Calculated properties

In$_4$NiPd$_2$ (space group R$\bar{3}$m) | HSEsol | calculated band gap E$_g$: 0.00 eV
Sc$_2$Pb$_2$O$_5$ (space group P4/mmm) | MN12-SX | calculated direct gap E$_g$,dir: 1.835 eV
ordered Hf$_{0.5}$Zr$_{0.5}$S$_2$ (space group P$\bar{3}$m1) | HISS+SOC | calculated band gap E$_g$: 2.00 eV
FeTi$_2$F$_9$ (space group P$\bar{3}$m1) | PBEsol | E$_{form}$: -3.04 eV/atom
PtCo3Ga4 (space group R3) | r2SCAN | volume per atom: 13.0 Å³ per atom
BAlPSb (space group Pmm2) | PET-OMat-S (machine-learned potential) | volume per atom: 19.3 Å³ per atom
PbCdCs$_2$O$_4$ (space group P$\bar{1}$) | PBEsol+D3(BJ) (remark: doubtful: it includes the strain energy of another functional's geometry) | E$_{form}$: -1.34 eV/atom
Y2Si2O7 (space group Fd-3m), -0.5% uniaxial strain along [110] | HSE06 | calculated band gap E$_g$: 6.67 eV
GdOH (space group R$\bar{3}$m) | WC | largest single-site spin moment (m$_{max}$): 6.885 Bohr magnetons
Fe$_7$Zr$_4$Ge$_6$ (space group Im$\bar{3}$m) | r2SCAN | volume per atom: 15.3 Å³ per atom
Al$_2$Ca$_2$Te$_5$ (space group P$\bar{3}$m1), +0.8% isotropic strain within the (0001) plane | MS-PBEl | calculated direct gap E$_g$,dir: 0.739 eV
CoCs$_2$SeSF (space group Cm), uniaxial strain ε = +2% along [11$\bar{2}$0] | HSE06 | longest Co bond length in the first coordination shell: 2.475 Å | mean ε$_{trans}$: -0.458 %
TaTi$_3$C$_3$ (space group Cmcm), +1.6% isotropic strain within the (010) plane | PET-MAD-S 1.6 (machine-learned potential) | strain energy E$_s$: 7.241 meV/atom | ⟨σ$_∥$⟩ (tension positive): 6.140 GPa
ordered MgHf$_{0.5}$Zr$_{0.5}$Sb$_2$ (space group P2/m) | HSE06 | calculated band gap E$_g$: 0.00 eV
MnNF (space group Pmn21), at 4 GPa | r2SCAN | lattice parameter a: 2.854 Å | lattice constant b: 4.746 Å | unit cell dimension c: 4.308 Å | volumetric mass density: 5.005 g/cc | mean nearest-neighbour distance: 1.885 Å | shortest N nearest-neighbour distance: 1.816 Å
CdHg2ZnTe4 (space group I-4), +1.6% biaxial strain in the (001) plane | PBEsol | strain energy E$_s$: 2.057 meV/atom | ⟨σ$_∥$⟩ (tension positive): 0.667 GPa
OsCrNb$_4$B$_4$ (space group P4/m) | SCAN+rVV10 | density of states N(E) averaged over approximately E$_F$ ± 0.2 eV: 0.422 states/eV per atom
PtRuLaSi$_2$ (space group P4/nmm) | PBEsol | density of states N(E) averaged over approximately E$_F$ ± 0.2 eV: 0.429 states/eV per atom | Voigt–Reuss–Hill shear modulus: 66.50 GPa | E$_{VRH}$: 175.1 GPa | C$_{11}$: 267.2 GPa | C$_{12}$: 113.2 GPa | C$_{13}$: 113.6 GPa
ordered ScHf$_{0.5}$Zr$_{1.5}$Al$_3$ (space group P1) | N12 (remark: doubtful: it includes the strain energy of another functional's geometry) | E$_{form}$: -0.43 eV/atom
BiInAu$_2$Sn (space group P3m1) | r²SCAN+rVV10 | E$_{form}$: 0.00 eV/atom
GaLuF$_6$ (space group R$\bar{3}$) | r2SCAN | E$_{form}$: -3.62 eV/atom
C$_{10}$H$_9$NO$_2$ (space group P2$_1$) | r²SCAN+D3(BJ) | longest O bond length in the first coordination shell: 1.215 Å
HgAu$_2$SiS$_3$Se (space group Cm), in the Ag$_2$HgSiS$_3$Se lattice | PBEsol | calculated band gap E$_g$: 0.30 eV
iron trigallide (space group P4$_2$/mnm), uniaxial strain ε = +0.75% along [100] | HSE06 | unit cell dimension c: 6.441 Å | volumetric mass density: 7.088 g/cc | mean nearest-neighbour distance: 2.357 Å | shortest Fe nearest-neighbour distance: 2.339 Å | longest Fe bond length in the first coordination shell: 2.749 Å | mean ε$_{trans}$: -0.206 % [experimental value: unstrained FeGa3 (tetragonal FeGa3 type, P42/mnm): a = 6.263, c = 6.555 Å (powder, X-ray diffraction)]
NiCoCr$_6$Nb$_2$Ti$_2$ (space group P2/m) | MACE-MPA-0 (machine-learned potential) | frequency of the lowest Γ-point optical mode (negative values denote imaginary frequencies): 88.04 cm⁻¹
lithium metasilicate (space group Cmc2$_1$) | PBEsol | frequency of the lowest Γ-point optical mode (negative values denote imaginary frequencies): 202.2 cm⁻¹ | average electronic part of the relative permittivity: 2.722 | n$_{avg}$ (long-wavelength limit, mean over directions): 1.650 [experimental value: refractive index = 1.584 (at 589 nm, least principal value)]
NiFe$_7$ (space group Pmmm), -1% isotropic strain within the (100) plane | EAM (force field) | strain energy E$_s$: 1.172 meV/atom | ⟨σ$_∥$⟩ (tension positive): -1.637 GPa
Ni$_3$CoSiGe (space group P3m1) | MACE-MPA-0 (machine-learned potential) (remark: without LO-TO splitting) | top zone-centre optical mode: 337 cm⁻¹
ordered Y$_3$Sc$_{0.5}$In$_{0.5}$N$_4$ (space group P2/m), uniaxial strain ε = +0.8% along [100] | PBEsol | volume per atom: 13.8 Å³ per atom
Cu$_2$Nb (space group I4/mmm), in the MoCu$_2$ lattice | optB88-vdW | calculated band gap E$_g$: 0.00 eV
MnBi2AlO6 (space group R3) | rev-vdW-DF2 | net spin moment: 0.40 μB per atom
As$_4$SO$_7$ (space group P$\bar{1}$), at 4.5 GPa | sX-LDA | calculated band gap E$_g$: 3.32 eV